Calculated properties

| Compound | Space group | System | experiment | Functional | Remark | Result |
|---|---|---|---|---|---|---|
| ZrPd2In | Fm-3m, No. 225 | - | Debye temperature 236 K (Heusler, ceramic, calorimetric, specific heat) | DFT (r2SCAN) | - | elastic modulus C44 63.87 GPa; ν (Hill average) 0.384; longitudinal sound velocity v_l (polycrystalline) 4.569 km/s; transverse elastic wave velocity in the polycrystal 1.982 km/s; Debye temperature from elastic constants 255.0 K |
| CaTiV2O8 | I-4m2, No. 119 | - | - | DFT (r2SCAN) | - | lowest zone-center optical phonon frequency (negative if imaginary) 63.10 cm⁻¹ |
| Ca2CuSi | Amm2, No. 38 | - | - | LDA+SOC | - | N(E) within ~0.2 eV of E_F 0.531 states/eV per atom; avg. Fermi velocity v_F 3.813 10⁵ m/s |
| LaSc2Si3 | P4/mmm, No. 123 | lattice fixed to that of LaSc2Al3 | - | rMS-RPBEl | - | N(E) within ~0.2 eV of E_F 0.858 states/eV per atom |
| Rb2HgSe2 | I4/mmm, No. 139 | - | - | evGW@r2SCAN | - | calculated bandgap 4.00 eV |
| HfVTi2N4 | Pmmm | - | - | PET-MAD-S 1.6 (machine-learned potential) | - | bulk elastic modulus 257 GPa |
| ScAlCl6 | C2 | - | - | DD-r2SCANH+SOC | - | calculated direct gap E_g,dir 7.207 eV |
| KBaSb | F-43m, No. 216 | - | - | PBEsol+SOC | - | calculated direct gap E_g,dir 1.254 eV |
| Ga3BP3As | Amm2, No. 38 | - | - | PET-OMat-S (machine-learned potential) | - | formation energy -0.24 eV/atom |
| SiH3Br | Cmc21 | at 1 GPa | - | DFT (LDA) | without LO-TO splitting | highest optical phonon frequency at Γ 2201 cm⁻¹ |
| BaO | P63/m | - | - | PET-MAD-S 1.6 (machine-learned potential) | - | total energy with respect to the NaCl-type structure 159.8 meV atom⁻¹ |
| Cd2Mg2HgZnS6 | Cm, No. 8 | - | - | SevenNet-0 (machine-learned potential) | - | formation energy -0.83 eV/atom |